Computed values

HfSnO4 [#115], under an applied pressure of 6 GPa
functional: PBEsol
volume: 10.9 Å^3/atom

Nb5Ru [#123], biaxial ε∥ = +1%, (001) plane
functional: MACE-MPA-0 (machine-learned potential)
volume: 17.6 Å^3/atom

ordered Cd0.5Hg0.5S0.25Te0.75 [#156], biaxial ε∥ = -1%, (0001) plane
functional: r²SCAN
volume: 32.5 Å^3/atom

TiNiCu4Al2 [#47], biaxial ε∥ = -1%, (010) plane
functional: r²SCAN
volume: 12.6 Å^3/atom

Sr3HfFe2O9 [#123]
functional: SevenNet-l3i5 (machine-learned potential)
volume: 12.9 Å^3/atom

barium zirconium oxide (BaZrO3) [#140]
functional: rigid-ion Morse (force field)
remark: doubtful
volume: 14.8 Å^3/atom
observed: BaZrO3 (Pm-3m): volume 14.73 Å³/atom (diffraction)

ZrCoGe2 [P4/nmm]
functional: HSEsol
volume: 15.4 Å^3/atom

LiNb13O33 [#12]
functional: PET-OMat-S+D3(BJ) (machine-learned potential)
volume: 14.5 Å^3/atom

NbCu7 [#225]
functional: r²SCAN
volume: 12.6 Å^3/atom

Mo3InO9 [P6mm]
functional: PBEsol
volume: 14.1 Å^3/atom

W6PtRh [#123], under an applied pressure of 1.5 GPa
functional: PBEsol
volume: 15.2 Å^3/atom

CaLaPt2Ni6B2 [P6/mmm], +2% biaxial strain in the (0001) plane
functional: PET-OMat-S (machine-learned potential)
volume: 14.1 Å^3/atom

B2AsN [R3m]
functional: BEEF-vdW
volume: 10.0 Å^3/atom

V5CrFe4 [#123]
functional: rVV10
volume: 12.1 Å^3/atom

MgPd2Ag [#225]
functional: r²SCAN
volume: 15.8 Å^3/atom

In4GaP4Bi [#160]
functional: r²SCAN
volume: 26.8 Å^3/atom